First-principles data

Task: estimate the r2SCAN+rVV10 result for orthorhombic lanthanum bismuth sulfide (LaBi$_{3}$S$_{6}$) (space group No. 31).
Answer: frequency of the softest optical mode at the Brillouin-zone center 15 cm⁻¹, maximum zone-center phonon frequency with LO-TO splitting 309 cm⁻¹ and mean polar phonon frequency 34 cm⁻¹

Task: estimate the r2SCAN+rVV10 result for monoclinic caesium metagermanate (Cs$_{2}$GeO$_{3}$) (space group No. 12).
Answer: calculated min. direct gap 3.85 eV

Q: What does Boltzmann equation in r2SCAN give for trigonal strontium zinc phosphide (SrZn$_{2}$P$_{2}$) (space group No. 164)?
A: The orientation-averaged phonon thermal conductivity at 300 K from r²SCAN Boltzmann transport calculations is 7.93 W m⁻¹ K⁻¹ and the κ$_{L}$ (r2SCAN, T = 300 K, grain size 50 nm) is 3.9 W m⁻¹ K⁻¹.

Q: What does r2SCAN give for trigonal calcium titanium nitride (CaTi$_{2}$N$_{3}$) (space group No. 164)?
A: The electrical resistivity due to phonon scattering at 300 K in the direction of highest conductivity, calculated with r²SCAN is 57.58 μΩ·cm, the r2SCAN electrical resistivity anisotropy ratio (max/min) is 2.19, the phonon-limited resistivity at 77 K from the Ziman formula (r2SCAN) is 6.65 μΩ·cm, the temperature coefficient of resistivity (TCR) due to electron-phonon scattering at 300 K, calculated with r2SCAN is 0.42 % per K, the Drude mean free time of electrons at 300 K from the r2SCAN functional is 4.6 fs and the r2SCAN plasma frequency is 3.89 eV.

Q: What does r2SCAN, of the electrons alone, at long wavelengths give for monoclinic lanthanum bismuth copper sulfide (LaBiCu$_{2}$S$_{4}$) (space group No. 6)?
A: The refractive index is 3.103 and the birefringence magnitude is 0.287.

Q: What does PBEsol with the coupling to phonons give for hexagonal La-Ir-Al compound LaIr$_{3}$Al$_{2}$ (space group No. 191)?
A: The Sommerfeld coefficient is 22.24 mJ/(mol K²).

Task: estimate the r2SCAN+rVV10, averaged at 300 K result for tetragonal rubidium palladium bromide (Rb$_{4}$PdBr$_{2}$) (space group No. 122).
Answer: average effective mass of holes 1.63 m_e

Q: What does r2SCAN give for orthorhombic Nb-Pt compound NbPt$_{2}$ (space group No. 71)?
A: The crystallographic density D$_{x}$ is 16.90 g/cm3, the energy relative to competing phases is -52 meV per atom, the cohesive energy E$_{c}$ is 6.70 eV per atom and the density of states at the Fermi energy is 0.53 per eV per atom.

Q: What does r2SCAN+rVV10 give for monoclinic Te$_{3}$O$_{5}$F$_{2}$ (space group No. 4)?
A: The energy relative to competing phases is 27 meV per atom.

Q: What does PBEsol give for low-temperature LaIr$_{2}$Si$_{2}$?
A: The electrical resistivity at 300 K is 21.9 μΩ·cm.

Q: What does r2SCAN give for orthorhombic scandium cobalt antimonide (ScCoSb) (space group No. 62)?
A: The crystallographic density D$_{x}$ is 6.93 g/cm3, the energy relative to competing phases is 98 meV per atom, the cohesive energy E$_{c}$ is 4.42 eV per atom and the density of states at the Fermi energy is 0.15 per eV per atom.

Task: estimate the r2SCAN result for CaZn2As2 (space group P-3m1).
Answer: crystallographic density D$_{x}$ 5.12 g/cm3, energy relative to competing phases -95 meV per atom and cohesive energy E$_{c}$ 2.96 eV per atom
Measurements on it find a density of 5.06 g/cm³ (CaAl2Si2 type, X-ray density, X-ray diffraction).

Q: What does r2SCAN give for AlRhO3 (space group C2/m)?
A: The crystallographic density D$_{x}$ is 5.60 g/cm3, the energy relative to competing phases is 91 meV per atom and the cohesive energy E$_{c}$ is 5.54 eV per atom.

Q: What does r2SCAN+rVV10 give for Sr3Zr2O7 (space group Cmc21)?
A: The mean atomic volume is 14.7 Å^3/atom.

Q: What does r2SCAN give for triclinic WMo$_{2}$Te$_{2}$O$_{15}$ (space group No. 1) (remark: without LO-TO splitting)?
A: The highest phonon wavenumber at q = 0 (without LO–TO splitting) is 1021 cm⁻¹.

Task: estimate the r2SCAN+rVV10 result for KBF4 (space group I-42m).
Answer: frequency of the softest optical mode at the Brillouin-zone center 57 cm⁻¹ and maximum zone-center phonon frequency with LO-TO splitting 1139 cm⁻¹

Q: What does HSE06+D3 give for monoclinic CuSe$_{2}$Br (space group No. 14)?
A: The mean atomic volume is 23.3 Å^3/atom.

Q: What does r2SCAN+U give for cubic potassium lithium nickel fluoride (KLiNiF$_{6}$) (space group No. 216)?
A: The enthalpy of formation is -2.33 eV per atom.

Task: estimate the r2SCAN result for orthorhombic Ba-Pd-Hg compound Ba$_{2}$PdHg (space group No. 38).
Answer: mean atomic volume 34.9 Å^3/atom

Q: What does r2SCAN+D4 give for 2H-molybdenum sulfoselenide?
A: The mean atomic volume is 19.4 Å^3/atom.

Task: estimate the r2SCAN+rVV10 result for orthorhombic K$_{2}$NbO$_{2}$N (space group No. 36).
Answer: enthalpy of formation -1.95 eV per atom

Q: What does r2SCAN+rVV10, averaged at 300 K give for tetragonal cesium barium arsenide (Cs$_{4}$BaAs$_{2}$) (space group No. 132)?
A: The average effective mass of holes is 1.43 m_e.

Q: What does r2SCAN give for Ti$_{2}$GeC MAX phase (space group No. 194)?
A: The crystallographic density D$_{x}$ is 5.63 g/cm3, the energy relative to competing phases is -3 meV per atom, the cohesive energy E$_{c}$ is 6.10 eV per atom and the density of states at the Fermi energy is 0.43 per eV per atom.
Experimentally, Ti2GeC (P63/mmc) has a density of 5.68 g/cm³ (theoretical density from lattice parameters).

Q: What does HSE06 give for KPO2Br2 (space group C2/c)?
A: The calculated min. direct gap is 4.92 eV.

Task: estimate the r2SCAN result for K3TlF4 (space group R3m).
Answer: crystallographic density D$_{x}$ 4.19 g/cm3 and energy relative to competing phases 16 meV per atom

Task: estimate the r2SCAN+rVV10 result for orthorhombic Lu-Pt compound Lu$_{2}$Pt (space group No. 62).
Answer: crystallographic density D$_{x}$ 13.27 g/cm3, energy relative to competing phases -55 meV per atom, cohesive energy E$_{c}$ 6.14 eV per atom and density of states at the Fermi energy 0.77 per eV per atom

Task: estimate the HSE06 result for anti-K2NiF4-type Ca$_{4}$As$_{2}$O.
Answer: calculated min. direct gap 2.20 eV

Task: estimate the r2SCAN result for monoclinic iron tetraphosphide (FeP$_{4}$) (space group No. 15).
Answer: calculated band gap 1.03 eV
When FeP4 (monoclinic, P21/c) is measured, the band gap is 0.32 eV (300 K, thermal gap, twice the resistivity activation energy, resistivity vs temperature).

Task: estimate the r2SCAN result for cubic Lu-Ga compound LuGa$_{3}$ (space group No. 221).
Answer: enthalpy of formation -0.50 eV per atom
Experiment gives it a formation enthalpy of -209 kJ/mol (high-temperature direct synthesis calorimetry).

Task: estimate the r2SCAN result for trigonal calcium gallium aluminum silicide (CaGaAlSi$_{2}$) (space group No. 156).
Answer: crystallographic density D$_{x}$ 3.06 g/cm3, cohesive energy E$_{c}$ 3.88 eV per atom and density of states at the Fermi energy 0.118 per eV per atom

Q: What does PBEsol give for cubic lithium rhodium hydride (LiRh$_{3}$H$_{8}$) (space group No. 221)?
A: The calculated band gap is 0.00 eV.

Q: What does r2SCAN give for tetragonal Pt-Cd-Zn compound Pt$_{3}$Cd$_{2}$Zn (space group No. 123)?
A: The mean atomic volume is 16.0 Å^3/atom.